DFT results

PBE+D3(BJ) predicts that W2Se3Te (P3m1) has a CBM effective mass of 0.45 m0.
HSE06@PBE gives In<sub>3</sub>GaAl<sub>2</sub>N<sub>6</sub> (#156) (+1% isotropic strain within the (10-10) plane) a theoretical minimum vertical band gap of 1.117 eV.
HSE06@PBE gives Sr<sub>2</sub>AlSbO<sub>6</sub> (#225) a theoretical electronic band gap of 3.64 eV.
PET-OMat-S (machine-learned potential) gives ferroelectric lithium tantalate (-1.2% isotropic strain within the (0001) plane) a strain energy per atom of 2.271 meV atom⁻¹ and a mean in-plane normal stress in the tension-positive convention of -2.825 GPa.
DFT (PBE) gives W7Ta (P-4m2) an E<sub>f</sub> of 0.06 eV per atom.
DFT (LDA) gives Cd2SiGeO6 (R3) a CBM effective mass of 0.24 m0.
PET-MAD-S 1.6 (machine-learned potential) gives GaAl3P2N6 (P3m1) a lowest ω<sub>opt</sub>(Γ) (< 0 if imaginary) of -419.3 1/cm.
DFT (LDA) gives CdCl<sub>2</sub> (cadmium chloride) (#137) (remark: doubtful: it relaxed to a cell whose proportions differ from the given one's by over 8%) a stiffness matrix element C11 of 67.28 GPa, a stiffness matrix element C12 of 87.97 GPa, a stiffness matrix element C13 of 41.95 GPa, a stiffness matrix element C33 of 59.72 GPa and a stiffness matrix element C44 of -15.64 GPa.
rev-vdW-DF2 gives beta-SnSe (Cmcm) (-0.8% biaxial strain in the (010) plane) a longest Sn–X distance (X = first-shell neighbor) of 3.002 angstrom and a (010) out-of-plane strain of 0.196 %.
DFT (PBEsol) gives Al<sub>2</sub>PAs (#156) (uniaxial strain ∥ [0001]: -1.6%) a volume of 21.5 Å^3/atom.
MACE-MPA-0 (machine-learned potential) predicts that Ga2Al2P3As (R3m) has a stiffness matrix element C44 of 36.99 GPa.
DFT (r2SCAN) predicts that SrMn<sub>4</sub>O<sub>7</sub> (#15) has a magnetic moment per atom of 1.33 μB per atom.
Measurements on TiO2 (P42/mnm) find a volume of 10.39 Å³/atom (diffraction). DFT (PBEsol) gives TiO<sub>2</sub> (titanium dioxide) (#154) a volume of 19.7 Å^3/atom.
PET-OMAD-S (machine-learned potential) predicts that PbSn (#123) has a volume of 30.2 Å^3/atom.
DFT (LDA) predicts that Sb<sub>2</sub>SeTe<sub>2</sub> (#12) has an E<sub>f</sub> of -0.08 eV per atom.
SevenNet-0 (machine-learned potential) predicts that Au<sub>2</sub>Se<sub>3</sub> (gold(III) selenide) (#43) (remark: doubtful: it relaxed to a cell whose proportions differ from the given one's by over 8%) has a volume of 26.1 Å^3/atom.
DFT (PBEsol) predicts that LuYGa2O6 (Imm2) (on the lattice of LuYAl2O6) (remark: doubtful) has a hole eff. mass (directional harmonic avg.) of 0.861 m0.
DFT (LDA) predicts that CoPtNi2Si4 (Pm) (-1.2% biaxial strain in the (001) plane) has a density of states N(E) averaged over approximately E<sub>F</sub> ± 0.2 eV of 0.262 states/eV per atom, a strain energy per atom of 3.968 meV atom⁻¹ and a mean in-plane normal stress in the tension-positive convention of -4.348 GPa.
PET-OMat-S (machine-learned potential) predicts that AgCrS<sub>2</sub> (silver chromium disulfide) (#160) (uniaxial strain ∥ [0001]: -1%) has a strain energy per atom of 0.679 meV atom⁻¹ and a uniaxial stress σ (positive in tension) of -1.158 GPa.
DFT (PBEsol) gives WMoNi2 (Pmm2) (+0.8% biaxial strain in the (100) plane) an a of 2.602 angstrom, a cell parameter along the b axis of 4.278 angstrom, a c-axis lattice parameter of 4.652 angstrom, a mass per unit volume of 12.74 g cm⁻³, an avg. NN distance r<sub>NN</sub> of 2.593 angstrom and a distance from tungsten to the closest atom in its first coordination shell of 2.601 angstrom.
DFT (PBE) predicts that Sc<sub>3</sub>In<sub>2</sub>N<sub>5</sub> (#139) (+1% isotropic strain within the (001) plane) has an a of 3.277 angstrom, a c-axis lattice parameter of 22.85 angstrom, a mass per unit volume of 5.883 g cm⁻³, an avg. NN distance r<sub>NN</sub> of 2.248 angstrom, a distance from nitrogen to the closest atom in its first coordination shell of 2.187 angstrom and a longest N–X distance (X = first-shell neighbor) of 2.361 angstrom.
DFT (PBE) predicts that MgZnO2 (P4/mmm) (+3% uniaxial strain along [110], other dimensions held) has a strain energy per atom of 6.841 meV atom⁻¹ and a uniaxial stress σ (positive in tension) of 6.340 GPa.
HSE06@PBE predicts that Ga<sub>6</sub>TeS<sub>2</sub>Se<sub>3</sub> (#150) (-1.2% isotropic strain within the (0001) plane) has a theoretical minimum vertical band gap of 2.080 eV.
In experiments on KO3Cl (monoclinic, P21/m), the density is 2.338 g/cm³. DFT (PBEsol) gives high-pressure rhombohedral KO<sub>3</sub>Cl an a of 5.714 angstrom, a c-axis lattice parameter of 8.605 angstrom, a mass per unit volume of 2.509 g cm⁻³ and an avg. NN distance r<sub>NN</sub> of 1.770 angstrom.
DFT (PBEsol) gives Ge5C3 (P-43m) (remark: doubtful) an isotropic aggregate V<sub>S</sub> of 4.094 km/s and an elastic-constant Debye temperature T<sub>D</sub> of 553.6 K.
hybrid DFT (HSE06) gives a 2D sheet of ZrSnS<sub>4</sub> a theoretical electronic band gap of 1.17 eV.
MS2 predicts that monoclinic ordered MgTe₀.₂₅Se₀.₂₅S₀.₅ (Cm) (remark: doubtful: it includes the strain energy of another functional's geometry) has an E<sub>f</sub> of -1.34 eV per atom.
DFT (r2SCAN) gives marcasite-type cobalt diarsenide a density of states N(E) averaged over approximately E<sub>F</sub> ± 0.2 eV of 0.281 states/eV per atom and an energy relative to the P21/c phase of 19.89 meV atom⁻¹.
DFT (LDA) gives fluorite-type CoSi2 (Fm-3m) (-3% uniaxial strain along [110]) (remark: without LO-TO splitting) a highest-frequency Γ mode without LO–TO splitting of 364 1/cm.
DFT (PBE) gives CoGa3 (P42/mnm) a density of states N(E) averaged over approximately E<sub>F</sub> ± 0.4 eV of 0.385 states/eV per atom.
In experiments on unstrained CaF2 (fluorite, Fm-3m), the highest zone-centre phonon is 320 cm⁻¹ (Raman spectroscopy). DFT (PBEsol) gives fluorite calcium fluoride (-2% isotropic strain within the (001) plane) (remark: without LO-TO splitting) a highest-frequency Γ mode without LO–TO splitting of 346 1/cm.
DFT (r2SCAN) gives K3InF6 (Fm-3m) a CBM effective mass of 0.58 m0.